Rh2PdGa in I4/mmm | PET-MAD-S 1.6 (machine-learned potential) | volume: 14.0 Å³ per atom
strontium indium phosphide (SrInP) in #156 | PET-OMAD-S (machine-learned potential) | volume: 27.4 Å³ per atom
YPdZn intermetallic in #63 | BEEF-vdW | volume: 20.2 Å³ per atom
ordered CdS0.2Se0.6Te0.2 in #107 | r2SCAN | volume: 23.7 Å³ per atom
ordered Mg0.2Cd0.6Hg0.2O in #1 | r2SCAN+rVV10 | volume: 15.3 Å³ per atom
Zr2Fe2Al intermetallic in #71 | r2SCAN | volume: 16.1 Å³ per atom
rock-salt HfN in Fm-3m, +2% biaxial strain in the (111) plane | HSE06 | volume: 11.8 Å³ per atom [expt.: unstrained HfN (Fm-3m): volume = 11.53 Å³/atom (diffraction)]
ordered In0.4Ga0.6P0.6Sb0.4 in #160 | PBEsol+D3(BJ) | volume: 24.7 Å³ per atom
SrAgAl6 intermetallic in #123 | PBEsol | volume: 20.4 Å³ per atom
hafnium zirconium platinum sulfide (HfZrPtS6) in #156, ε_biax = +2.25% in the (0001) plane | LDA | volume: 20.0 Å³ per atom
AuCd-type MoPt, +0.5% [001] uniaxial strain | MEAM (force field) | volume: 14.8 Å³ per atom
ordered Sr2TeBr0.5Cl1.5 in #8 | PET-MAD-S 1.6 (machine-learned potential) | volume: 32.9 Å³ per atom
Pb2BiNbO6 in C2/m | MACE-MPA-0 (machine-learned potential) | volume: 15.6 Å³ per atom
scandium telluride (Sc2Te) in #139, ε_biax = +3% in the (001) plane | r2SCAN | volume: 23.5 Å³ per atom
Cs4AuCuAs2 in C2/m, at 8 GPa | r2SCAN | volume: 28.1 Å³ per atom
C1 Si7 in #25 | r2SCAN | volume: 17.3 Å³ per atom